Crystal & Space group & Case & Theory & Remark & Result & measured \\
\hline
LaPrLi$_2$In$_{10}$ & I4/mmm & - & PBEsol+U & doubtful: the run may have ended in a false, metastable or unconverged electronic or spin state & density of states within about 0.4 eV of the Fermi level 0.520 states/eV per atom; spin polarisation near the Fermi level 18.56 %; largest spin moment on one atom 2.492 μB & - \\
Mn2PtNi5 & Pbam & Au substituting for Pt, 1 in 4 & PBEsol & - & density of states within about 0.4 eV of the Fermi level 1.067 states/eV per atom; spin polarisation near the Fermi level 15.81 %; net spin moment of the cell 37.08 μB; largest spin moment on one atom 3.230 μB & - \\
Nb$_5$C$_2$ (110) & C2/c & 10.0 Å thick film & PET-OMAD-S (machine-learned potential) & - & surface energy 2.83 J/m2 & - \\
Mo$_2$As$_3$ & P-6m2 & - & HSE06 & - & density of states within about 0.4 eV of the Fermi level 0.222 states/eV per atom & - \\
HfZrPd12In2 & I4/mmm & - & PBEsol & - & formation energy -0.70 eV/atom & - \\
V$_2$OH$_4$ & C2/m & - & PET-OMat-S (machine-learned potential) & - & elastic Debye temperature 541.1 K & - \\
Co5Ni4Cu2Ag & Cm & - & MACE-MPA-0 (machine-learned potential) & - & formation energy 0.14 eV/atom & - \\
wolframite-type NiMoO$_4$ & P2/c & - & BEEF-vdW & not the ground state & calculated band gap 0.29 eV & band gap = 1.7 eV (polycrystal, 295 K, optical reflectance edge) \\
Bi$_2$SSeI$_2$ & - & 2D slab & HSE06 & - & calculated widest gap near the Fermi level 2.245 eV; calculated gap between filled and empty levels 2.245 eV & - \\
YSc$_2$Ni$_3$ (110) & P4/mmm & 6.8 Å thick film & r2SCAN & doubtful & density of states within about 0.2 eV of the Fermi level 0.734 states/eV per atom & - \\
BaOsF$_6$ (11-20) & R-3 & 3.7 Å thick film & HISS & - & magnetic moment 0.25 μB/atom & - \\
Cu2HfSSe2 & P-1 & - & TASK & - & calculated widest gap near the Fermi level 1.155 eV; calculated gap between filled and empty levels 1.155 eV & - \\
BaRhPt$_2$Ga$_4$ & R-3m & - & MS-B86bl & - & density of states within about 0.4 eV of the Fermi level 0.409 states/eV per atom & - \\
Sc$_6$MoAs$_2$ & P-62m & - & r2SCAN+SOC & - & density of states within about 0.2 eV of the Fermi level 0.579 states/eV per atom & - \\
NiPdIr4Si4 & No. 12 & - & SevenNet-l3i5 (machine-learned potential) & - & formation energy -0.58 eV/atom & - \\
Ca$_2$RuAgO$_6$ & R3 & neutral vacancy on the calcium sublattice (site 2 of 2), 40-site supercell, all Δμ = 0 relative to the elemental phases & MS1 & doubtful: it includes the strain energy of another functional's geometry & formation energy 8.06 eV & - \\
FrK2NbO4 & I-42m & - & HSE06 & - & formation energy -2.22 eV/atom & - \\
zinc-blende ZnS & F-43m & - & LDA & - & shear modulus (Hill average) 35.22 GPa; Young's modulus (Hill average) 92.80 GPa; elastic constant C11 113.9 GPa; elastic constant C12 70.06 GPa; elastic constant C44 48.38 GPa; Poisson's ratio (Hill average) 0.317 & shear modulus = 33 GPa (cubic, polycrystal, 293 K), Young's modulus = 74.5 GPa (Cleartran grade), C11 = 104.6 GPa (single crystal, 300 K), C12 = 62.7 GPa (zinc blende), C44 = 46.2 GPa (cubic ZnS structure), Poisson's ratio = 0.31 (sphalerite, isotropic polycrystal average) \\
Hf$_3$Zr$_2$S$_9$Te & - & 2D slab & r2SCAN & - & ionization potential 5.53 eV & - \\
Sc$_3$Cu$_2$Al (101) & P4/mmm & 6.1 Å thick film & HSE06 & - & work function 3.67 eV & - \\
CaLaPdCu & F-43m & strontium substitutional on lanthanum, 1/8 substitution & PBEsol & doubtful & substitution energy 0.43 eV & - \\
Sr$_2$Pb (001) & Pnma & 10.1 Å thick film & r2SCAN & - & surface energy 0.54 J/m2 & - \\
ZrVSe4 & P2/m & - & LDA & - & density of states within about 0.4 eV of the Fermi level 0.608 states/eV per atom; spin polarisation near the Fermi level 54.55 %; largest spin moment on one atom 1.022 μB & - \\
SrLa$_7$ & Immm & - & PBEsol & - & formation energy 0.06 eV/atom & - \\